Task: estimate the PBEsol result for CoPt2Ni4 (P-1).
Answer: volume 11.9 Å³/atom

As measured, Cr (Im-3m) has a volume of 11.99 Å³/atom (diffraction).
Task: estimate the ADP (force field) result for Cr (Im-3m).
Answer: volume 11.9 Å³/atom